Computed values

We ran BEEF-vdW on rhombohedral BiCl6V (R-3) (-1% uniaxial strain along [0001]) and found that its volume per atom is 26.4 Å^3/atom.
We ran SevenNet-l3i5 (machine-learned potential) on C14 Laves phase Co2Ta and found that its volume per atom is 12.7 Å^3/atom. In the lab, Co2Ta (Fd-3m) shows a volume of 12.59 Å³/atom (diffraction).